DFT results

Neutral V_Ga (site 3 of 3) in a sheet of GaTe (supercell size: 36 atoms) was studied in HSE03, where its computed widest gap near the Fermi level equals 1.025 eV, its computed gap between filled and empty levels equals 0.412 eV, its net spin moment of the cell equals 1 μB and its largest spin moment on one atom equals 0.254 μB.
Within DFT (PBEsol), a neutral He interstitial in GeSi3O8 (Cmmm) (24-atom cell) is found to have a computed widest gap near the Fermi level of 3.723 eV and a computed gap between filled and empty levels of 3.723 eV.
Within HSE06+D3(BJ)-ATM, La2Y2Lu2O9 (P3m1, trigonal) is found to have a computed widest gap near the Fermi level of 5.172 eV and a computed gap between filled and empty levels of 5.172 eV.
Within HSE06@PBE, ordered WSe0.25S1.75 (Cm, monoclinic) is found to have a computed widest gap near the Fermi level of 1.471 eV and a computed gap between filled and empty levels of 1.471 eV.
Neutral V_S (site 2 of 3) in Hf2TiS6 (P-3m1, trigonal) (supercell size: 36 atoms) was studied in PBE+D3(BJ), where its computed widest gap near the Fermi level equals 0.358 eV and its computed gap between filled and empty levels equals 0.000 eV.
Within HSE06@PBE, neutral V_Te in 2H-WTe2 (P6_3/mmc, hexagonal) (-1.5% biaxial strain in the (0001) plane, 24-atom supercell) is found to have a computed widest gap near the Fermi level of 0.642 eV and a computed gap between filled and empty levels of 0.642 eV. In the lab, WTe2 (6-layer polytype, Pmn21) shows a band gap of 0.03 eV (film, doped, 2 layers, 10 K, ARPES).
ordered W0.25Mo0.75S0.25Se1.75 (P3m1, trigonal) was studied in vdW-DF-cx, where its computed widest gap near the Fermi level equals 0.659 eV and its computed gap between filled and empty levels equals 0.659 eV.
A neutral Te vacancy (next to 3 Ge and 3 Sc) in Sc2Ge2Te5 (P-3m1) (36-atom cell) was studied in hybrid DFT (HSE06), where its computed widest gap near the Fermi level equals 0.646 eV and its computed gap between filled and empty levels equals 0.646 eV.
Within DFT (r2SCAN), neutral In_P (next to 3 Ga and 1 In) in ordered In0.5Ga0.5P (P3m1, trigonal) (supercell size: 36 atoms) is found to have a computed widest gap near the Fermi level of 0.506 eV and a computed gap between filled and empty levels of 0.000 eV. Experimentally, undoped In0.5Ga0.5P (phase not stated) has a band gap of 1.8 eV.
S_As in AgBiAsI (R3m, rhombohedral) (dopant: S, 25%) was studied in DFT (PBE), where its computed widest gap near the Fermi level equals 0.415 eV and its computed gap between filled and empty levels equals 0.000 eV.
Within DFT-LDA, C_N (site 3 of 4) in alpha-Si3N4 (1 of 16 replaced) is found to have a computed widest gap near the Fermi level of 3.376 eV and a computed gap between filled and empty levels of 0.222 eV. When undoped Si3N4 (P31c) is measured, the optical gap is 5.6 eV (powder, diffuse reflectance edge).
ordered ZnS0.6Se0.4 (R3m, rhombohedral) was studied in DFT-LDA, where its computed widest gap near the Fermi level equals 1.477 eV and its computed gap between filled and empty levels equals 1.477 eV.
Se_Te in ordered MoS1.5Te0.5 (P3m1, trigonal) (1 of 4 replaced) was studied in rev-vdW-DF2, where its computed widest gap near the Fermi level equals 0.432 eV and its computed gap between filled and empty levels equals 0.432 eV.
N substituting for Te (next to 3 Mg and 1 Zn) in MgZnTe2 (P3m1) (1 in 18) was studied in DFT (PBEsol), where its computed widest gap near the Fermi level equals 1.388 eV and its computed gap between filled and empty levels equals 0.000 eV.
Within HSE03, Mg4GeSiO8 (Ima2) is found to have a computed widest gap near the Fermi level of 4.923 eV and a computed gap between filled and empty levels of 4.923 eV.
Sn_Si in chalcopyrite MgSiAs2 (I-42d, tetragonal) (1 of 8 replaced) was studied in HSE06@PBE, where its computed widest gap near the Fermi level equals 1.841 eV and its computed gap between filled and empty levels equals 1.841 eV. In the lab, undoped MgSiAs2 (I-42d) shows a band gap of 1.83 eV.